First-principles data

We ran DFT-PBEsol on Ge3SiO8 [P2/m, No. 10] and found that its mean Ge–neighbor distance (6 nearest neighbors) is 1.892 Å. When NdRh2Si2 [I4/mmm, No. 139] is calculated with DFT-PBEsol, the formation energy is -1.1 eV atom⁻¹. We ran DFT (LDA) on an Ag substitutional on Cu (Ag(Cu)) in Cu2TlTe2 [I4/mmm, No. 139] (1 out of 10) and found that its N(E) within ~0.4 eV of EF is 0.378 states/eV per atom. When a sheet of InGaSe2 [P3m1, No. 156] (layer number N = 1) is calculated with r2SCAN+D3(BJ), the cleavage energy Ecl is 0.3 J/m^2. When K2Ba3Sr2Ca [R3m, No. 160] is calculated with PET-OMAD-S (machine-learned potential), the elastic constant C44 is 3.46 GPa, the maximum zone-centre vibrational frequency of the computational cell is 110.3 cm^-1 and the mixing enthalpy with respect to R3m K2Ba3Sr3 and R3m K2Ba3Ca3 is 8.996 meV/atom. We ran DFT-PBE on a Bi substitutional on Te (Bi(Te)) in Ca3CTe [Pm-3m, No. 221] (1 out of 7) and found that its substitution energy E_sub is 0.6 eV. When Bi substituting for Si in Cu2ZnSiSe4 [I-4] (1 in 4) is calculated with SevenNet-l3i5 (machine-learned potential), the substitution energy E_sub is 1.0 eV. When Ca2TiSnO6 [R3, No. 146] is calculated with rigid-ion Morse (force field), the vt (polycrystal) is 3.926 km/s and the Debye temperature derived from elastic moduli is 556.9 K. When the (0001) surface of HfSn2 [P6222] (5.1 Å film) is calculated with DFT-PBEsol (remark: doubtful: it includes the strain energy of another functional's geometry), the surface formation energy is 1.2 J/m^2. We ran DFT-PBE on In3AlGa2P5As [P1, No. 1] and found that its CBM effective mass is 0.08 m_e. We ran PET-MAD-S 1.6+D3(BJ) (machine-learned potential) on zinc-blende CdTe [F-43m] and found that its VRH shear modulus G is 10.67 GPa, its polycrystalline Young's modulus (Hill) is 29.38 GPa, its elastic constant C11 is 47.40 GPa, its elastic constant C12 is 36.00 GPa, its elastic constant C44 is 16.22 GPa and its Poisson's ratio from the Hill-averaged bulk and shear moduli is 0.377. As measured, it has a shear modulus of 14.2 GPa, a Young's modulus of 36.5 GPa (polycrystal, 298 K, hot-pressed Irtran), a C11 of 52.5 GPa, a C12 of 36.9 GPa (300 K), a C44 of 20.4 GPa (cubic) and a Poisson's ratio of 0.41 (zincblende). When a (101) slab of B2 nickel monoaluminide [Pm-3m, No. 221] (thickness t = 12.2 Å) is calculated with DFT-PBEsol, the E_vac − EF is 4.9 eV. Measurements on NiAl (Pm-3m) find a work function of 4.8 eV (single crystal, (110) face). When the (100) surface of Na5Cl3Br2 [C2/m] (9.1 Å film) is calculated with HSE06@PBE, the computed minimum direct band gap is 5.545 eV. We ran HSE03 on BiSbTe3 [C2/m, No. 12] and found that its computed minimum direct band gap is 0.188 eV. We ran DFT-PBEsol on a (010) slab of In3AlGaP5 [Cm, No. 8] (thickness t = 4.0 Å) and found that its conduction band minimum below the vacuum level is 3.7 eV. We ran HSE06@PBE on the (100) surface of YAl3N4 [C2/m] (9.9 Å film) and found that its conduction band minimum below the vacuum level is 2.3 eV. When a (001) slab of CoCrSi2 [P21, No. 4] (thickness t = 9.0 Å) is calculated with DFT-PBEsol, the E_vac − EF is 4.0 eV. We ran DFT-PBEsol on a (11-20) slab of WMoB4 [R3m, No. 160] (thickness t = 4.5 Å) and found that its N(E) within ~0.2 eV of EF is 0.255 states/eV per atom. When a neutral Mn vacancy (site 2 of 2) in MnSb2Se4 [P-1] (28-atom cell, from the pure elements) is calculated with PET-OMat-S (machine-learned potential) (remark: not the ground state; doubtful: it includes the strain energy of another functional's geometry), the energy of formation is 0.7 eV. When neutral P on the Ga site (P(Ga)) in GaBP2 [R3m, No. 160] (supercell of 28 atoms) is calculated with HSE06@PBE, the computed widest gap in the density of states around EF is 0.745 eV and the computed energy of the lowest unoccupied state relative to the highest occupied state is 0.725 eV. When a (111) slab of awaruite (Ni3Fe) (thickness t = 4.0 Å) is calculated with PW91, the magnetic moment is 1.2 μ_B/atom. We ran DFT-PBE on a sheet of TiCrBr2Cl4 and found that its conduction band minimum below the vacuum level is 4.9 eV. When β-aluminum hydride is calculated with DFT-PBEsol, the cell parameter a is 9.013 Å, the ρ is 1.089 g/cm3, the mean distance to the closest neighbouring atom is 1.720 Å and the mean Al–neighbor distance (6 nearest neighbors) is 1.720 Å. Experiment gives it a = 9.004 Å (powder neutron and synchrotron X-ray diffraction). Experiment gives AlH3 (R-3c) a density of 1.48 g/cm³. When neutral Si on the C site (Si(C)) (site 8 of 8) in MoSi3C4 [Cm, No. 8] (32-atom supercell, referenced to the pure elements) is calculated with DFT-r2SCAN (remark: doubtful: it includes the strain energy of another functional's geometry), the energy of formation is 3.3 eV. We ran PET-MAD-S 1.6 (machine-learned potential) on a neutral Pb vacancy (V(Pb)) in MgPb2S2Se [C2/m, No. 12] (30-atom supercell, referenced to the pure elements) and found that its energy of formation is 1.9 eV. We ran DFT-PBE on a (010) slab of BiSb3Se3Te3 [Cm, No. 8] (thickness t = 8.3 Å) and found that its IP is 4.9 eV. We ran r2SCAN+D3(BJ) on a neutral O vacancy (V(O)) in yttrium oxide (Y2O3) [R-3c, No. 167] (30-atom cell, Y-rich growth conditions) (remark: doubtful: it includes the strain energy of another functional's geometry) and found that its energy of formation is 0.7 eV. We ran DFT-PBEsol on C substituting for N (site 4 of 6) in InAl5N6 [P3m1] (1 in 24) (remark: doubtful: the moment doesn't fit the electron count, so bands are partly filled on this k-mesh) and found that its net spin magnetisation per cell is 0.741 μ_B and its max. atomic spin moment ms is 0.214 μ_B. We ran DFT-PBE on a (11-20) slab of Mn2SbBi [P-6m2, No. 187] (thickness t = 6.3 Å) and found that its mean distance to the closest neighbouring atom is 2.761 Å, its geometric slab thickness excluding atomic radii is 4.427 Å and its smallest interatomic separation is 2.704 Å. We ran DFT-PBE on neutral P on the Ni site (P(Ni)) in nickel phosphorus trisulfide (NiPS3) [C2/m, No. 12] (30-atom supercell, referenced to the pure elements) (remark: doubtful: it includes the strain energy of another functional's geometry) and found that its energy of formation is 1.9 eV. We ran DFT (LDA) on a (110) slab of L10 NiCu [P4/mmm, No. 123] (thickness t = 14.0 Å) (remark: doubtful: it includes the strain energy of another functional's geometry) and found that its surface formation energy is 2.5 J/m^2. We ran DFT-r2SCAN on a C substitutional on Ge (C(Ge)) in Ge2Si5 [Imma, No. 74] (25% C substitution) and found that its computed energy of the lowest unoccupied state relative to the highest occupied state is 0.132 eV.